As measured, SnTiO3 (R-3) has a band gap of 1.82 eV (powder, diffuse reflectance). Within HSE06 hybrid DFT, orthorhombic SnTiO$_3$ (Amm2) is found to have a theoretical band gap of 2.25 eV.

Within SCAN, Mo3Pd2 (I4/mmm) is found to have a theoretical band gap of 0.00 eV.

tetragonal Ag$_6$SnSO$_8$ (I4$_1$/amd) was studied in GAM, where its theoretical band gap equals 0.00 eV.

monoclinic Cu$_2$Ni$_3$Sn$_2$ (C2/m) was studied in TM, where its theoretical band gap equals 0.00 eV.